formula; space group; system; theory; result; experiment
Mo5 Ta3; C2, monoclinic; -; r2SCAN; computed electronic band gap 0.00 eV; -
Mo1 Ni3; Pm-3n, cubic; -; r2SCAN-L; atomic volume 12.0 Å³/atom; Mo1 Ni3 (Pmmn): volume = 11.90 Å³/atom (diffraction)
Li2MgZnN2; R3m; +3% shear strain between [11-20] and [1-100]; r2SCAN+D4; "lowest optical phonon frequency at Γ (imaginary shown as negative) 201.3 cm⁻¹; mean electronic dielectric constant ε∞ 5.278; orientationally averaged refractive index in the long-wavelength limit 2.297"; -
Be2 S1 Se4 Zn3; R3m, rhombohedral; at 2 GPa; r2SCAN; volume change -2.574 %; -